First-principles data

Calculations on L12 Pt3Sn in Pm-3m with GGA-PBEsol yield an atomic volume of 16.1 Å^3/atom. In the lab, it shows a volume of 16.00 Å³/atom (diffraction).
Calculations on trigonal AlGaN2 in P3m1, No. 156 with PET-OMAD-S (machine-learned potential) yield an atomic volume of 10.9 Å^3/atom.
With SevenNet-l3i5 (machine-learned potential), we obtain for InGaO3 in C2/m an atomic volume of 12.0 Å^3/atom. Experiment gives InGaO3 (P63/mmc) a volume of 11.42 Å³/atom (diffraction).
With TPSS, we obtain for orthorhombic Si4TaTi3 in Pmmm, No. 47 an atomic volume of 14.6 Å^3/atom.